{"compound": "tetragonal Ga2 Pt1", "space_group": "P4/mmm", "method": "DFT-PBE", "volume [Å³ per atom]": 18.7, "expt.": "Ga2 Pt1 (Fm-3m): volume 17.21 Å³/atom (diffraction)"}
{"compound": "hexagonal C2 Pb1 Ti4 Zn1", "space_group": "P-6m2", "system": "-2% axial strain in the [11-20] direction", "method": "MACE-MPA-0 (machine-learned potential)", "volume [Å³ per atom]": 14.7}
{"compound": "rhombohedral N5 Nb3 Zr2", "space_group": "R-3m", "system": "pressure: 20 GPa", "method": "DFT-PBEsol", "volume [Å³ per atom]": 10.4}
{"compound": "Au", "space_group": "Im-3m", "method": "AM05", "volume [Å³ per atom]": 17.2, "expt.": "Au (Fm-3m): volume 16.96 Å³/atom (diffraction)"}
{"compound": "tetragonal Cl1 La1 Te1", "space_group": "P4/nmm", "system": "-1.2% axial strain in the [110] direction", "method": "PET-OMat-S (machine-learned potential)", "volume [Å³ per atom]": 28.6}
{"compound": "trigonal ordered Cd0.5Zn0.5Te", "space_group": "P3m1", "method": "bond-order (force field)", "volume [Å³ per atom]": 30.7}
{"compound": "trigonal Cu2 Pb1 S5 Sn1", "space_group": "P3m1", "method": "rev-vdW-DF2", "volume [Å³ per atom]": 19.5}
{"compound": "monoclinic Co2 Ni1 Ru2 Si10", "space_group": "Cm", "system": "+1% (001) biaxial strain", "method": "MACE-MPA-0 (machine-learned potential)", "volume [Å³ per atom]": 13.9}
{"compound": "orthorhombic Ca3 F8 Zn1", "space_group": "Cmmm", "method": "DFT-PBEsol", "volume [Å³ per atom]": 14.6}
{"compound": "tetragonal Cu", "space_group": "I4/mmm", "method": "GFN1-xTB (tight binding)", "volume [Å³ per atom]": 14.1, "expt.": "Cu (Fm-3m): volume 11.79 Å³/atom (293 K, diffraction)"}
{"compound": "InAlN2", "space_group": "R-3m", "method": "WC", "volume [Å³ per atom]": 10.4}
{"compound": "trigonal Se", "space_group": "P3_221", "method": "rev-vdW-DF2", "volume [Å³ per atom]": 25.6, "expt.": "volume 27.26 Å³/atom (diffraction)"}
{"compound": "PbCNi3", "space_group": "Pm-3m", "method": "DFT (LDA)", "volume [Å³ per atom]": 11.4}
{"compound": "tetragonal Ba1 H2", "space_group": "P4_2/mnm", "method": "DFT-PBE", "volume [Å³ per atom]": 25.3, "expt.": "Ba1 H2 (Pnma): volume 18.54 Å³/atom (diffraction)"}
{"compound": "monoclinic ordered Mg0.25Zn0.75O", "space_group": "Pm", "system": "pressure: 2 GPa", "method": "rigid-ion Morse (force field)", "volume [Å³ per atom]": 11.6}
{"compound": "tetragonal ordered InP0.5As0.5", "space_group": "P-4m2", "system": "+2% axial strain in the [001] direction", "method": "GFN1-xTB (tight binding)", "volume [Å³ per atom]": 27.4}